Calculated properties

Measurements on SmFeO3 (Pnma) find a formation enthalpy of -1367 kJ/mol (compiled experimental thermochemistry). When SmFeO3 in R3c is calculated with r2SCAN meta-GGA, the formation energy from the elements is -2.75 eV/atom.